HfZrTi2O8 in P2
functional: HSE06
calculated bandgap energy: 4.4 eV

ordered Ga₀.₅Al₁.₅O₃ in Cm, monoclinic, +0.8% [001] uniaxial strain
functional: HSE06@PBE
calculated bandgap energy: 5.7 eV
experiment: Ga0.5Al1.5O3 (alloy, R-3c): band gap = 7.88 eV (film, XPS energy-loss onset)

SSeW in R3m, rhombohedral
functional: LDA
calculated bandgap energy: 0.8 eV
experiment: SSeW (R3m): optical gap = 1.77 eV (film, 1 layer, 295 K, micro-photoluminescence peak)

ordered Ga₀.₇₅Al₀.₂₅P in P3m1, trigonal, -2% [0001] uniaxial strain
functional: GW (G0W0 from PBEsol)
calculated bandgap energy: 2.1 eV

GeSb₂Se₄, two-dimensional crystal
functional: HSEsol
calculated bandgap energy: 0.4 eV

Cu6AlGa in Pmm2, at 10 GPa
functional: PBEsol
calculated bandgap energy: 0.0 eV

Nb2Se3 in P21/m, -1% biaxial strain in the (001) plane
functional: PBE
calculated bandgap energy: 0.0 eV
experiment: unstrained Nb2Se3 (P21/m): band gap = 0 eV (a metal, no gap)

4H-ZnS in P63mc
functional: HSE06@PBE
calculated bandgap energy: 3.6 eV
experiment: band gap = 3.85 eV (4H)

CGeHf₂ in Imm2, orthorhombic, at the lattice parameters of Hf₂CSi
functional: r2SCAN
calculated bandgap energy: 0.0 eV

anatase-type O₂Sn
functional: LDA
calculated bandgap energy: 1.5 eV
experiment: O2Sn (phase not stated): band gap = 3.5 eV (before swift heavy ion irradiation)

HfZr3Se8 in C2/m
functional: r2SCAN
calculated bandgap energy: 0.6 eV

ordered ZnIn₀.₅Al₁.₅O₄ in Cm, monoclinic, -1% [100] uniaxial strain
functional: HSE06@PBE
calculated bandgap energy: 4.0 eV

InS₂Se₂Ta in Pm, monoclinic, (100) in-plane biaxial strain of -0.5%
functional: PBE0
calculated bandgap energy: 1.2 eV

LaYAl2O6 in P4/mmm, +0.8% uniaxial strain along [001]
functional: PBE
calculated bandgap energy: 3.1 eV

cubic Rb₂Te
functional: GW (G0W0 from PBEsol)
calculated bandgap energy: 3.4 eV
experiment: Rb2Te (phase not stated): band gap = 3.3 eV

HfO₆PbSrTi in Pmm2, orthorhombic, -2.4% [100] uniaxial strain
functional: B3LYP
calculated bandgap energy: 4.0 eV

Cl₄Zr in P2/c, monoclinic
functional: HSE06@PBE
calculated bandgap energy: 5.2 eV

MgO₂Sn in P4mm, tetragonal
functional: HSE06@PBE
calculated bandgap energy: 2.2 eV

wurtzite BP in P6₃mc, hexagonal
functional: GW (G0W0 from PBE)
calculated bandgap energy: 1.8 eV
experiment: BP (F-43m): band gap = 2.0 eV (298 K)

FeMnNiPd in Pmmm, orthorhombic, -1% [010] uniaxial strain
functional: PBE
calculated bandgap energy: 0.0 eV

NiPdSi₂ in P2₁, monoclinic, (100) in-plane biaxial strain of +4.5%
functional: LAK
calculated bandgap energy: 0.0 eV

GaS₆Ti₂Tl in Pmm2, orthorhombic, (001) in-plane biaxial strain of -0.8%
functional: SCAN
calculated bandgap energy: 0.5 eV

ordered AlP₀.₅As₀.₅ in P3m1, trigonal, -3% [0001] uniaxial strain
functional: HSE06@PBE
calculated bandgap energy: 2.2 eV

H₂Mg₂O₃, two-dimensional crystal, in-plane strain: +3%, biaxial
functional: PBE
calculated bandgap energy: 2.8 eV

cubic ReO3 in Pm-3m
functional: PBE+SOC
calculated bandgap energy: 0.0 eV
experiment: band gap = 0 eV (a metal, no gap)

FeSe in Cmme, orthorhombic, (001) in-plane biaxial strain of +1%
functional: r2SCAN
calculated bandgap energy: 0.0 eV

Si₁₁Sn in P3m1, trigonal
functional: GFN1-xTB (tight binding)
remark: doubtful: so small a gap may close between the k-points
calculated bandgap energy: 0.0 eV

delta′-NNb, input structure in space group P63/mmc
functional: AM05
calculated bandgap energy: 0.0 eV
experiment: NNb (phase not stated): band gap = 0 eV (a metal, no gap)

CdMn₃S₄ in P3̄m1, trigonal, at a pressure of 1.5 GPa
functional: PBEsol
calculated bandgap energy: 0.0 eV

Cu2PbGeS4 in I-4
functional: LDA
calculated bandgap energy: 0.6 eV
experiment: Cu2PbGeS4 (P31): band gap = 1.55 eV (powder, diffuse reflectance)

ordered Ge₀.₂₅Si₀.₇₅O₂ in C2/m, monoclinic, (010) in-plane biaxial strain of +0.75%
functional: HSE06
calculated bandgap energy: 5.5 eV

AlGa₂N₃ in R3, rhombohedral
functional: HSE06
calculated bandgap energy: 3.9 eV
experiment: AlGa2N3 (alloy, P63mc): band gap = 4.09 eV (film, photoluminescence peak)